Experimentally, BaZrO3 (Pm-3m) at ambient pressure has a band gap of 4.97 eV (powder, 295 K, diffuse reflectance). We ran GW (G₀W₀@PBE) on cubic BaZrO3 (space group Pm-3m) (at 8 GPa, started as Amm2) and found that its theoretical E_gap is 4.78 eV.

We ran PBE+D3(BJ) on trigonal ordered NbS0.25Se1.75 (space group P3m1) (biaxially strained by -2% in the (0001) plane) and found that its theoretical E_gap is 0.00 eV.

When InGaAsP (space group R3m) is calculated with LDA, the theoretical E_gap is 0.00 eV.

We ran r²SCAN on SrCaTi2O6 (space group P4/mmm) and found that its theoretical E_gap is 2.25 eV.

When rhombohedral TiVO3 (space group R3c) (biaxially strained by +2% in the (10-10) plane) is calculated with GGA-PBE, the theoretical E_gap is 0.27 eV.

We ran GGA-PBEsol on rhombohedral La2PbHfO6 (space group R-3) and found that its theoretical E_gap is 2.51 eV.

We ran LDA on monoclinic SnPtS4 (space group P2/m) (biaxially strained by +1% in the (100) plane) and found that its theoretical E_gap is 0.47 eV.

We ran GGA-PBE on K2NaYF6 (space group Fm-3m) and found that its theoretical E_gap is 6.29 eV.